Formula & Space group & Case & Theory & Remark & Result & experimental value \\
\hline
BaPdGe$_2$ & No. 63 & - & DFT-r2SCAN & - & imaginary part of the interband dielectric function averaged over 800–2500 nm 23.5; average C$_{abs}$/V of a small sphere in water (λ = 700–1350 nm) 8.6 μm² per μm³; average C$_{abs}$/V of a small sphere in water (λ = 400–700 nm) 21.9 μm² per μm³ & - \\
Li3Pd4Te & I4/mmm & - & r2SCAN+rVV10 & - & calculated E$_g$ 0.00 eV & - \\
ScGe$_2$ & No. 63 & - & DFT-r2SCAN & - & blueshift of the highest-frequency Raman-active mode under 1% linear compression 11.9 cm-1 & - \\
Pt2Si & I4/mmm & (001) surface & DFT-r2SCAN & - & surface energy 1.53 J/m² & - \\
Zr$_2$GeAs$_3$ & No. 115 & - & isotropic Eliashberg theory in r2SCAN & - & T$_c$ (iso. Eliashberg, r2SCAN) 1.1 K & - \\
ScV$_2$O$_6$ & No. 8 & temperature: 300 & Boltzmann equation in r2SCAN+U & without scattering by spins & mean phonon thermal conductivity κ$_{ph}$ at 300 K calculated using r2SCAN with a Hubbard U correction 3.71 W/(m K); lattice thermal conductivity along the least conductive direction at 300 K (BTE, r2SCAN+U) 2.49 W/(m K); lattice thermal conductivity anisotropy κ$_{max}$/κ$_{min}$ at 300 K (r2SCAN+U, BTE) 1.86 & - \\
perovskite LaRhO$_3$ & - & - & r2SCANh & - & mean atomic volume 12.4 A^3/atom & volume 12.43 Å³/atom (294 K, diffraction) \\
Fe$_3$CrV$_4$O$_{16}$ & No. 5 & - & r2SCAN+U, with HSE06's ε∞ & - & highest optical phonon frequency for q → 0 including the nonanalytic term 1050 cm-1 & - \\
GeV2O7 & Pa-3 & - & DFT-HSE06 & - & formation enthalpy -2.16 eV per atom & - \\
ordered MgSe$_{0.5}$S$_{0.5}$ & No. 115 & - & G₀W₀@r2SCAN & - & G0W0 Fermi surface complexity factor for holes 0.9; m$_h$* (G0W0, lightest direction) 1.16 mₑ; one-shot GW effective mass of holes in the heaviest direction 2.39 mₑ; assured G₀W₀ valence-band complexity factor 0.9; assured m*$_{DOS}$,h (G₀W₀) 1.32 mₑ & - \\
CaRuSi2 & P21/m & - & DFT-r2SCAN & - & mean atomic volume 18.1 A^3/atom & - \\
Al$_2$BiP & No. 122 & - & DFT-HSE06 & - & calculated minimum direct band gap 1.45 eV & - \\
CdGaON & Pca21 & - & DFT-HSE06 & - & calculated minimum direct band gap 1.67 eV; density 6.56 g/cm³; E$_{hull}$ (compound itself excluded from the hull) 114 meV/atom & - \\
Hf2AuSb3 & P-4m2 & - & r2SCAN, from the optical spectrum & - & intraband plasma energy ħω_p 4.42 eV & - \\
ordered GaSb$_{0.75}$As$_{0.25}$ & No. 121 & - & r2SCAN+rVV10 & - & static ε$_r$ 15.9 & GaSb0.75As0.25 (alloy): static permittivity 13.6 (film, 77 K, spectral thermal emittance) \\
HfTi3Sn4O12 & I4mm & - & DFT-HSE06 & - & bandgap calculated with spin–orbit coupling (SOC) 2.48 eV; density 5.99 g/cm³; E$_{hull}$ (compound itself excluded from the hull) 137 meV/atom & - \\